DFT results

The (001) surface of WGeSi (Cmcm) (6.9 Å film) was studied in DFT-PBE, where its workfunction equals 4.53 eV. MgZn2Al2Si3N8 (Pm) was studied in HSE06@PBE, where its theoretical bandgap equals 3.61 eV. InSb3Se3Te3 (Cm) was studied in MACE-MPA-0+D3(BJ) (machine-learned potential) (remark: without LO-TO splitting), where its highest optical phonon frequency at Γ equals 185 cm-1. Within DFT-PBE, double perovskite barium magnesium tungstate is found to have a volume of 13.7 A^3/atom. In experiments on it, the volume is 13.35 Å³/atom (diffraction). Within rSCAN, O-site H (HO) (next to 1 Ge, 1 Si and 1 Sn) in SnGeSi2O8 (Cmm2) (6.25% H doping) (remark: doubtful) is found to have a total spin magnetic moment of the cell of 0.249 μB and a maximum local spin moment of 0.054 μB. A neutral H interstitial in ZnSiO3 (C2/m) (30-atom cell, from the pure elements) was studied in SevenNet-l3i5 (machine-learned potential), where its formation energy equals 0.90 eV. Neutral N in an interstitial position (N_i) in CaF2-type cobalt disilicide (24-atom host supercell, Si-rich regime) was studied in PET-OMat-S (machine-learned potential), where its formation energy equals 1.78 eV. niobium monophosphide (I41md) was studied in DFT (LDA), where its theoretical HOMO-LUMO gap equals 0.000 eV. The (010) surface of monoclinic NaOH (P21/m) (10.1 Å film) was studied in DFT-r2SCAN, where its valence band maximum below the vacuum level equals 4.42 eV. Within DFT (LDA), Ta2NbWO8 (P-1) (remark: doubtful: it includes the strain energy of another functional's geometry) is found to have a mixing enthalpy with respect to C2/m Nb3WO8 and C2/m Ta3WO8 of -6.563 meV per atom. InGaAl2Sb4 (Amm2) was studied in DFT-r2SCAN, where its lattice parameter a equals 4.428 angstrom, its cell parameter along the b axis equals 8.876 angstrom and its c equals 12.51 angstrom. Within DFT-PBEsol, a (010) slab of TiGeSi (Fdd2) (10.8 Å thick film) is found to have a surface energy of 1.96 J/m2.